DFT results

According to HSE06, Cu6TaNbS8 [P-4m2] has a formation energy of -0.75 eV/atom. At the HSE06 level, Nb3SBr6Cl [Cm] shows a calculated least direct gap of 1.62 eV. According to r2SCAN's bands fitted to HSE06's (with spin-orbit coupling), AgCuZnSiTe4 [I-4] has a band gap of the bands used, in HSE06 with spin-orbit coupling of 0.93 eV. According to r2SCAN, tetragonal sodium metatantalate has an electronic permittivity by r2SCAN of 4.73. At the r2SCAN level, BaZnOTe [P6_3mc] shows a density of 5.55 g/cm³, an energy above competing phases of 36 meV/atom and a cohesive energy of 4.00 eV/atom. As measured, NaSi2N3 (Cmc21) has a volume of 10.59 Å³/atom (293 K, diffraction). At the HSE06 level, NaSi2N3 [Cmc2_1] shows a volume of 10.5 Å³/atom. At the r2SCAN level, C49 hafnium digermanide (wavelength: 633, thickness: 10) shows a yellowness b* of 3, a chroma C* of 3, a share of sunlight that a flat surface absorbs of 42 %, a transmittance of daylight through a film 10 nm thick of 18 %, a width of the hyperbolic range of photon energy of 0.00 eV and a contrast of the reflectance between polarisations at 633 nm of 7 points. At the r2SCAN level, Sr2PdIn3 [Cm] shows a magnetic moment of 0.00 μB/atom. At the Boltzmann equation in r2SCAN level, BaBS3 [P1] shows a share of the lattice thermal conductivity that is tunnelling between modes at 300 K by the Boltzmann equation in r2SCAN of 26.00 %, a ratio of the best direction's lattice thermal conductivity to the worst's at 300 K by the Boltzmann equation in r2SCAN of 1.65, a lattice thermal conductivity in its worst direction at 300 K by the Boltzmann equation in r2SCAN of 0.44 W/(m K), a mean width of the phonons, as a share of their frequency, at 300 K by the Boltzmann equation in r2SCAN of 5.00 % and a mean lattice thermal conductivity in r2SCAN at 300 K of 0.59 W/(m K). At the a photodiode's simulation (drift-diffusion from r2SCAN+rVV10 and HSE06, with an input set by hand) level, InGeSe [R-3m] (wavelength: 850, thickness: 600, diameter: 5, bias: 1.2, gap: HSE06, bands: hse06, electron mobility: 270) (remark: with an input set by hand) shows a photodiode bandwidth of 49.79 GHz, a quantum efficiency at 850 nm of 83 %, a bandwidth-efficiency product of 41.51 GHz and a saturation current density of 10665.6 A/cm². According to HSE06, AgMgGaSe3 [Cm] has a formation energy of -0.83 eV/atom. According to r2SCAN, Ti4WC5 [R-3m] has a bulk modulus of 287 GPa.